DFT results

| compound | space group | system | theory | remark | net spin moment [Bohr magnetons per atom] | expt. |
|---|---|---|---|---|---|---|
| Ca4Mn6WO16 | Fmm2 | - | r2SCAN | - | 0.00 | - |
| Sr2RuTaO6 | P4/mmm | - | PBE | - | 0.11 | - |
| La2Mn2O3Se2 | I4/mmm | uniaxial strain ε = -3% along [100] | HSE03 | - | 0.00 | - |
| CuHgCl4 | P-4m2 | - | PBE+D3(BJ) | doubtful | 0.17 | - |
| SrPbRu2O6 | Pmn2_1 | - | PBEsol | - | 0.33 | - |
| BaCuCoF7 | C2 | - | PBE+U | - | 0.00 | - |
| vanadium(IV) selenide (VSe2) | P-3m1 | - | PBE | not the ground state; doubtful | 0.10 | - |
| MnFe2Al | I4/mmm | +1.5% isotropic strain within the (100) plane | PBE | - | 0.00 | unstrained MnFe2Al (Fm-3m): saturation moment per atom 0.3425 μB (2 K, spontaneous magnetization) |
| FeNiB | Fmmm | +3% uniaxial strain along [001] | LDA (VWN) | - | 0.45 | - |
| TiVO4 | Cmmm | +1% biaxial strain in the (010) plane | PBEsol | - | 0.17 | - |
| Co2NiPt | I4/mmm | in the unit cell of Co2NiCu | PBEsol | - | 1.06 | - |
| MnSnN2 | P3m1 | +1.5% biaxial strain in the (0001) plane | LDA | - | 0.59 | - |
| Co3Pt2Cu3Al8 | Pmm2 | +1.2% biaxial strain in the (001) plane | PBEsol | - | 0.05 | - |
| MoCrSi2 | P2_1 | -1.6% isotropic strain within the (001) plane | PBE | doubtful | 0.31 | - |
| NiZnPCl | - | nanosheet | PBEsol | - | 0.41 | - |
| SnVS3Se | P3m1 | - | PBE+D3(BJ) | - | 0.05 | - |
| lanthanum manganese oxide (LaMnO3) | Pnma | +1.6% isotropic strain within the (001) plane | PBEsol | - | 0.79 | - |
| L10 NiFe | P4/mmm | +1.2% isotropic strain within the (001) plane | LDA | - | 1.55 | unstrained Fe0.5Ni0.5 (alloy, Fm-3m): saturation moment per atom 1.69 μB (experimental value quoted from Swartzendruber et al.) |
| Sr2RuNbO6 | P4/mmm | - | PBE | - | 0.11 | - |
| MnFeSiO4 | P212121 | - | r2SCAN | - | 0.00 | - |
| ScIn2Mn3O9 | P-3c1 | - | PBE+U | - | 0.00 | - |
| W3VS7Se | P3m1 | -2.4% isotropic strain within the (0001) plane | PBE+D3(BJ) | - | 0.04 | - |
| TiReS2Se2 | P-6m2 | -2.25% isotropic strain within the (0001) plane | LAK | doubtful | 0.17 | - |
| dimanganese arsenide (Mn2As) | P4/nmm | - | PBEsol | - | 1.63 | - |